Simulation summary

Within HSE, a (100)-oriented Zn5S2SeTe2 surface [I-4m2] (6.1 Å film) is found to have a calculated minimum direct energy gap of 2.142 eV.
Within GGA-PBEsol, a (11-20)-oriented Cs3Cl2Br surface [P-3m1] (9.9 Å film) is found to have a calculated minimum direct energy gap of 4.037 eV.
Within r²SCAN, a (010)-oriented MgPb3S3Se surface [Cm] (10.2 Å film) is found to have a calculated minimum direct energy gap of 1.104 eV.
The (100) surface of Sr5N2Se2 [C2/m] (11.5 Å film) was studied in vdW-DF-cx, where its calculated minimum direct energy gap equals 0.998 eV.
ordered Hg0.2Zn0.8Te [Imm2] was studied in r2SCAN+rVV10, where its calculated minimum direct energy gap equals 1.176 eV.
The (010) surface of K2HSBr [P21/m] (9.6 Å film) was studied in mBEEF, where its calculated minimum direct energy gap equals 3.730 eV.
Within HSE, Al3PAs2 [P6_3mc] is found to have a calculated minimum direct energy gap of 2.617 eV and a directionally averaged hole effective mass (harmonic mean) of 0.339 m_e.
Within HISS, CaPS3 [R-3] is found to have a calculated minimum direct energy gap of 4.427 eV and a directionally averaged hole effective mass (harmonic mean) of 1.439 m_e.
BeGeSb2 [I-42d] was studied in GGA-PBEsol (remark: doubtful: the gap is so narrow that the bands may be crossed or inverted), where its calculated minimum direct energy gap equals 0.433 eV.
A (100) film of CsBi2F7 (about 7 Å thick (on the ordered crystal's own axes), with Br for the outermost F) was studied in HSE, where its calculated minimum direct energy gap equals 4.487 eV.
a (100)-oriented Sr4SbBr5 surface [C2/m] (9.2 Å film) was studied in HSE, where its calculated minimum direct energy gap equals 2.333 eV.
RbNa2Bi [Pmmn] was studied in r²SCAN, where its calculated minimum direct energy gap equals 0.260 eV.
Within HSE, the (110) surface of Mg2SeTe [I-42d] (8.8 Å film) is found to have a calculated minimum direct energy gap of 3.464 eV.
Within HSE12s, a (010)-oriented BiInSe3 surface [Pnma] (4.1 Å film) is found to have a calculated minimum direct energy gap of 2.468 eV.
Within WC, a (110) film of TiRhAs (about 8 Å thick (on the ordered crystal's own axes)) is found to have a calculated minimum direct energy gap of 0.167 eV.
BaTiF6 [R-3m] was studied in HSE, where its calculated minimum direct energy gap equals 6.948 eV.
a (11-20)-oriented BeHgZn2S4 surface [R3m] (3.8 Å film) was studied in vdW-DF2, where its calculated minimum direct energy gap equals 2.319 eV.
Within LDA, a (100)-oriented Ag2GeSTe2 surface [Cmc2_1] (13.0 Å film) is found to have a calculated minimum direct energy gap of 0.411 eV.
a (110)-oriented defect wurtzite HC2N3 surface (3.9 Å film) was studied in HSE12s, where its calculated minimum direct energy gap equals 4.341 eV.
Within GGA-PBEsol, a (11-20)-oriented LiBaP surface [P6_3/mmc] (9.0 Å film) is found to have a calculated minimum direct energy gap of 0.780 eV.
Within GAM, a (010)-oriented Ba2Zn2PAsO surface [Cm] (10.1 Å film) is found to have a calculated minimum direct energy gap of 0.960 eV.
Within GGA-PBEsol, a (100)-oriented Cs2CaClI3 surface [Immm] (10.7 Å film) is found to have a calculated minimum direct energy gap of 4.017 eV.
Within GGA-PBEsol, a (001) surface slab of CaPtH4 (about 10 Å thick (on the ordered crystal's own axes)) is found to have a calculated minimum direct energy gap of 1.483 eV.
Within HLE17, a nanosheet of SnP2O6F2 [P-3] (1 layer) is found to have a calculated minimum direct energy gap of 5.369 eV.
Within HSE12s, a (10-10)-oriented Cd3S2Se surface [P6_3mc] (10.9 Å film) is found to have a calculated minimum direct energy gap of 2.205 eV.
a (11-20)-oriented Ra2AsI surface [R-3m] (9.8 Å film) was studied in HSE, where its calculated minimum direct energy gap equals 1.353 eV.
a (11-20)-oriented Pb4SSe2Te surface [R3m] (8.7 Å film) was studied in HSE03, where its calculated minimum direct energy gap equals 1.682 eV.
Within r2SCAN+rVV10, a sheet of ZrSnS2Se2 [C2/m] (3 layers) is found to have a calculated minimum direct energy gap of 1.053 eV.
A nanosheet of YInSe3 [P3m1] (1 layer) was studied in rSCAN, where its calculated minimum direct energy gap equals 0.729 eV.
Within GGA-PBEsol, the (110) surface of AlNbO4 [C2/c] (8.6 Å film) is found to have a calculated minimum direct energy gap of 2.282 eV.
a (100)-oriented Zr2N2O surface [I4/mmm] (6.0 Å film) was studied in r2SCAN+rVV10, where its calculated minimum direct energy gap equals 2.899 eV.
Within HSEsol, the (111) surface of ceria (CeO2) [Fm-3m] (9.3 Å film) is found to have a calculated minimum direct energy gap of 3.658 eV. Experimentally, bulk CeO2 (cubic fluorite, Fm-3m) has a smallest direct gap of 3.27 eV (powder, UV-vis absorption).